Calculated properties

CaS₃ (Aea2), -2.25% equibiaxial strain in (001)
functional: PBE0
calculated lowest direct band-gap energy E_dir: 2.642 eV

ordered K₀.₅Na₀.₅MgSi₂O₅F (C2/m), -1.5% [100] uniaxial strain
functional: r2SCAN meta-GGA
calculated lowest direct band-gap energy E_dir: 6.155 eV

Cd₇S₃SeTe₃ (R3m)
functional: r2SCAN0+SOC
calculated lowest direct band-gap energy E_dir: 1.273 eV

Cu₃AsS₄ (P4̄3m), -2% [110] uniaxial strain
functional: HISS
remark: doubtful
calculated lowest direct band-gap energy E_dir: 1.433 eV
expt.: unstrained Cu3AsS4 (Pmn21): smallest direct gap = 1.44 eV (optical and photocurrent spectra)

ZnS (P3m1)
functional: PBEsol0
calculated lowest direct band-gap energy E_dir: 3.944 eV
expt.: ZnS (zincblende, F-43m): band gap = 3.8 eV (direct)

Au₃NbTe₄ (P4̄3m), -2% equibiaxial strain in (110)
functional: HSE06 hybrid DFT
calculated lowest direct band-gap energy E_dir: 1.688 eV

RbLiTeI₆ (P312)
functional: HISS
calculated lowest direct band-gap energy E_dir: 2.958 eV
GH: 3.86 GPa
aggregate Young's modulus Y (VRH): 10.09 GPa
elastic constant C11: 17.77 GPa
elastic constant C12: 7.17 GPa
elastic constant C13: 6.13 GPa

Zr₃SSe₅ (P3m1)
functional: GFN1-xTB (tight binding)
remark: doubtful: it relaxed to a cell whose proportions differ from the given one's by over 8%
calculated lowest direct band-gap energy E_dir: 0.076 eV